Calculated properties

BeS (P4$_{2}$/mnm) / PET-OMAD-S (machine-learned potential) / V/N: 14.8 Å^3/atom
HfW$_{2}$N (P4/nmm) / r²SCAN (remark: without LO-TO splitting) / highest phonon wavenumber at q = 0 (without LO–TO splitting): 595 cm⁻¹
CaMgTe$_{2}$ (Cmcm) / PET-OMAD-S+D3(BJ) (machine-learned potential) / V/N: 29.5 Å^3/atom
BaSrCa2O2S2 (P3m1) / PBEsol / ΔE$_{f}$: -2.39 eV/atom
ordered AlAs$_{0.5}$Sb$_{0.5}$ (P4/nmm) / PET-OMat-S (machine-learned potential) (remark: doubtful: the cell is unstable against strain in DFT) / bulk modulus B$_{0}$: 36 GPa
Zn3Cd2In2S8 (F222), -1.2% biaxial strain in the (001) plane / PBEsol (remark: without LO-TO splitting) / highest phonon wavenumber at q = 0 (without LO–TO splitting): 331 cm⁻¹
C54 TiSi2 (Fddd), -1.6% biaxial strain in the (100) plane / r²SCAN / length of lattice vector a: 4.805 Å / b lattice parameter: 8.100 Å / lattice parameter c: 8.382 Å / ρ: 4.237 g/cm³ / mean nearest-neighbour distance: 2.501 Å / shortest bond length from Ti to its first coordination sphere: 2.515 Å; vs measured: TiSi2 (Fddd): a = 4.8, b = 8.27, c = 8.55 Å (quoted from Rosenkranz and Frommeyer, on the paper's own axes); unstrained TiSi2 (Fddd): density 4.07 g/cm³
Ga$_{3}$AlAsBi$_{3}$ (Pmm2) / r²SCAN (remark: without LO-TO splitting) / highest phonon wavenumber at q = 0 (without LO–TO splitting): 312 cm⁻¹
CsRb$_{2}$Na$_{3}$Bi$_{2}$ (R$\bar{3}$m) / PBEsol+D3(BJ) / ΔE$_{f}$: -0.42 eV/atom
ZnSbAs (P3m1), same cell size and shape as HgSbAs / PBEsol / density of states within about 0.2 eV of the Fermi energy: 0.393 states/eV per atom / average Fermi velocity: 8.187 10⁵ m/s
LaY$_{2}$LuO$_{6}$ (P3m1) / PBEsol (remark: without LO-TO splitting) / highest phonon wavenumber at q = 0 (without LO–TO splitting): 547 cm⁻¹
NbRu$_{2}$ (P$\bar{6}$m2) / PET-OMAD-S (machine-learned potential) (remark: without LO-TO splitting) / highest phonon wavenumber at q = 0 (without LO–TO splitting): 244 cm⁻¹
Ti$_{4}$Si$_{2}$CN (P$\bar{3}$m1) / LDA / V/N: 12.1 Å^3/atom
PdPbF$_{6}$ (R$\bar{3}$), ε$_{biax}$ = -1% in the (0001) plane / PBEsol / lowest zone-centre optic mode frequency (negative when imaginary): 89.74 cm⁻¹ / average high-frequency dielectric constant: 3.935 / polarization-averaged long-wavelength refractive index: 1.984
RbKSeS (P3m1) / SCAN / ΔE$_{f}$: -1.10 eV/atom
NbPtGa (F$\bar{4}$3m) / PET-OMAD-S (machine-learned potential) / G$_{Hill}$: 64.80 GPa / Young's modulus (Voigt–Reuss–Hill average): 171.8 GPa / elastic stiffness coefficient c$_{11}$: 226.1 GPa / elastic stiffness coefficient c$_{12}$: 134.0 GPa / elastic stiffness coefficient c$_{44}$: 81.46 GPa / Poisson's ratio ν$_{H}$ in the Hill approximation: 0.326